Computed values

rock-salt TiN, under biaxial strain of -3% in the (001) plane
functional: PET-MAD-S 1.6 (machine-learned potential)
mean atomic volume: 9.1 Å3/atom
experiment: unstrained TiN (Fm-3m): volume 9.49 Å³/atom (diffraction)

Si4C3Ge (#38), +2% [001] uniaxial strain
functional: LDA
DOS within ~0.2 eV of EF: 0.113 states/eV per atom
strain energy: 3.141 meV per atom
axial stress under uniaxial loading (tensile positive): 4.413 GPa

rock-salt NiO, same cell size and shape as MnO
functional: RPBE
largest local spin magnetic moment μ_spin: 1.622 μ_B
experiment: unstrained NiO (Fm-3m): ordered moment 1.81 μB (for Ni, neutron diffraction)

PtCoSi4 (R-3m), at 10 GPa
functional: PBEsol
mean atomic volume: 13.4 Å3/atom

TiCoBi (#216), same cell size and shape as ZrCoBi
functional: PBEsol
theoretical minimum direct band gap: 1.445 eV

Ge2Si (C2/m), +1% biaxial strain in the (001) plane
functional: PET-MAD-S 1.6 (machine-learned potential)
strain energy: 1.792 meV per atom
mean in-plane stress σ∥ (positive = tensile): 1.319 GPa

Ga6N3AsP2 (#157)
functional: PBE
DOS within ~0.4 eV of EF: 0.089 states/eV per atom

LiF (#139)
functional: r²SCAN+rVV10
mean atomic volume: 9.8 Å3/atom
experiment: LiF (Fm-3m): volume 8.17 Å³/atom (diffraction)

4Hb-TaSe2 (P63/mmc), -3.6% biaxial strain in the (0001) plane
functional: LDA
DOS within ~0.4 eV of EF: 0.496 states/eV per atom
strain energy: 37.36 meV per atom
mean in-plane stress σ∥ (positive = tensile): -8.753 GPa

BaCrSb2 (I4/mmm), at 6 GPa
functional: r2SCAN
DOS within ~0.2 eV of EF: 0.602 states/eV per atom
largest local spin magnetic moment μ_spin: 3.506 μ_B

Zr2VN3 (#187)
functional: PET-MAD-S 1.6 (machine-learned potential)
mean atomic volume: 11.1 Å3/atom

PbCdSe2 (#166)
functional: PET-OMAD-S (machine-learned potential)
E_form: -0.50 eV atom⁻¹